We ran r2SCAN+rVV10 on the (110) face of Hf₂FeCu in Fm3̄m (4.5 Å thin film) and found that its calculated band gap E_g is 0.00 eV.

When ordered Cd₀.₆Zn₀.₄Te in I4̄m2 is calculated with rev-vdW-DF2, the calculated band gap E_g is 0.72 eV. In the lab, Cd0.6Zn0.4Te (alloy, F-43m) shows a band gap of 1.84 eV (film, 4.5 K, exciton photoluminescence plus binding energy).

We ran r2SCAN+rVV10 on the (100) face of ScTaCo₂Bi₂ in Pmn2₁ (6.4 Å thin film) (remark: doubtful: the gap is so narrow that the bands may be crossed or inverted) and found that its calculated band gap E_g is 0.07 eV.

We ran DFT-HSE06 on YbAu₂ in I4/mmm and found that its calculated band gap E_g is 0.00 eV.

When ordered Mg₀.₂₅Cd₀.₇₅O in Cmmm is calculated with DFT-HSE06, the calculated band gap E_g is 1.33 eV.

When TiGeN2O in Cc is calculated with TM, the calculated band gap E_g is 2.79 eV.

When a (010) thin film of Mn₂Ag₂AlS₆ (thickness ≈ 10 Å, indices referred to the ordered cell, Te substituted for the outermost S) is calculated with WC, the calculated band gap E_g is 0.00 eV.

When Nb₃Mo in P4/mmm is calculated with DFT-PBEsol, the calculated band gap E_g is 0.00 eV.

When Y6Ga2SeS11 in Cm is calculated with DFT-PBEsol, the calculated band gap E_g is 1.81 eV.

When IrPd₃ in I4/mmm is calculated with r2SCAN+SOC, the calculated band gap E_g is 0.00 eV.

We ran DFT (LDA) on the (010) face of MgZrNi₂ in Amm2 (10.1 Å thin film) and found that its calculated band gap E_g is 0.00 eV.

We ran HSEsol on Bi₂S₂Te in Cm and found that its calculated band gap E_g is 1.21 eV.